Simulation summary

compound	space group	system	functional	remark	result	observed
Zr4Al2CO	P-31m	-	MACE-MPA-0 (machine-learned potential)	-	bulk modulus B 123 GPa	-
AlInO3	R3c	-	HSE06@PBE	-	calculated bandgap energy 4.0 eV	-
PtAu	R-3m	-	optB88-vdW	-	E_form 0.0 eV/atom	-
ordered ZnS0.5Se0.5	R3m	-	GGA-PBE	-	relative energy E_rel (reference: P63mc structure) -1.73 meV atom⁻¹	-
Ag2PtNi	P3m1	-	GGA-PBE	-	E_form 0.1 eV/atom	-
Li2PdH4	I4/mmm	-	HSE06@PBE	-	calculated bandgap energy 2.3 eV	-
Ni3SO6	R3	(0001) biaxial strain, ε = +0.75%	LDA+U	not the ground state	net magnetization 0.6 μ_B/atom	-
rock-salt RbH	Fm-3m	-0.75% biaxial strain in the (001) plane	vdW-DF-cx	-	calculated bandgap energy 2.9 eV	unstrained RbH (Fm-3m): optical gap = 4.91 eV (at an unstated temperature, by optical transmission)
ordered Ta0.5Nb0.5O2	P-421m	-	DFT-LDA	-	near-Fermi-level density of states (DOS, window half-width ≈ 0.4 eV) 0.443 states/eV per atom	-
CsMnI3	P63/mmc	+1.2% shear deformation between [1-100] and [0001]	DFT-LDA	-	net magnetization 0.0 μ_B/atom	-
Ag4Cu3FeF12	P-1	-	PBE+U	-	highest spin magnetic moment among all atomic sites 4.390 Bohr magnetons	-
Hf2WMo2C5	R-3m	-	GGA-PBEsol	-	unit-cell parameter a 3.152 Å; lattice parameter c 38.13 Å; density ρ 12.04 g/cc; mean NN distance 2.204 Å; d_min(C–first shell) 2.169 Å; longest C–X distance (X = first-shell neighbor) 2.276 Å	-
MoVS4	P-6m2	+1% biaxial strain in the (0001) plane	rev-vdW-DF2	-	volume per atom 18 Å^3/atom	-
ordered Cd0.25Zn0.75O	Amm2	-	WC	-	volume per atom 13 Å^3/atom	-
K3Sb2Cl9	P321	(0001) biaxial strain, ε = +1.5%	r²SCAN	-	unit-cell parameter a 7.633 Å; lattice parameter c 9.121 Å; density ρ 2.453 g/cc; mean NN distance 2.729 Å; d_min(K–first shell) 3.083 Å; longest K–X distance (X = first-shell neighbor) 3.486 Å	-
WS2	-	atomically thin sheet	HSE	-	ionization energy 6.1 eV	-
Hg3AsSe4I	-	atomically thin sheet, +1% in-plane biaxial strain	GGA-PBEsol	doubtful	electron affinity (EA) 3.9 eV	-
GaAlAsSb	P3m1	-1.6% uniaxial strain along [0001]	HSE06@PBE	-	calculated bandgap energy 0.7 eV	-
tetragonal LaVO4	I41/amd	+2% biaxial strain in the (100) plane	r²SCAN+rVV10	-	calculated bandgap energy 3.3 eV	LaVO4 (P21/c): optical gap = 3.4 eV (roughly, from a Tauc plot that assumes an indirect gap, at room temperature, by diffuse reflectance, on a polycrystal)
FeSi-type CoSi	-	-	DFT-LDA	-	frequency of the lowest Γ-point optical mode (negative values denote imaginary frequencies) 208.4 cm^-1	-
RbLiFBr	R3m	-	r²SCAN+D4	doubtful	orientationally averaged effective hole mass (harmonic average) 1.184 m0	-
SiGe	P3m1	-	GGA-PBEsol	-	E_form 0.0 eV/atom	-
orthorhombic SiSe2	-	-	PBEsol+D3	-	E_form -0.4 eV/atom	formation enthalpy = -0.61 eV/atom (298 K, thermochemical tables)
wurtzite GaN	P63mc	+5.4% shear deformation between [0001] and [11-20]	WC	-	calculated min. direct gap 1.492 eV	unstrained GaN (2H, P63mc): band gap = 3.4 eV
FeCoSi4	P4/mmm	-	WC	-	near-Fermi-level density of states (DOS, window half-width ≈ 0.4 eV) 0.602 states/eV per atom	-
Fe2Pt2Ni3	I4/mmm	-	GGA-PBE	-	net magnetization 1.1 μ_B/atom	-
HfZrTiN3	Imm2	(001) biaxial strain, ε = +0.8%	GGA-PBE	-	longest Ti–X distance (X = first-shell neighbor) 2.259 Å; out-of-plane strain normal to (001) -0.552 %	-
B2 CsI	-	-	PBEsol+D3(BJ)	-	calculated min. direct gap 3.940 eV	band gap = 6.1 eV (CsCl type)
Ti2PtPdSi2	Pmn21	uniaxial strain ε = +2.4% along [001]	PET-OMat-S (machine-learned potential)	-	strain energy per atom 6.084 meV atom⁻¹; uniaxial stress (tension positive) 5.307 GPa	-
CdSnSiGeO7	P1	uniaxial strain ε = -1.2% along [010]	GGA-PBEsol	doubtful	orientationally averaged effective hole mass (harmonic average) 2.147 m0	-
Ge5Sn3	P3m1	-1% biaxial strain in the (11-20) plane	GFN1-xTB (tight binding)	-	strain energy per atom 1.712 meV atom⁻¹; mean in-plane normal stress in the tension-positive convention -0.982 GPa	-
ordered Zr0.4Ti0.6N	R-3m	at p = 4.5 GPa	GGA-PBEsol	-	volume per atom 10 Å^3/atom	-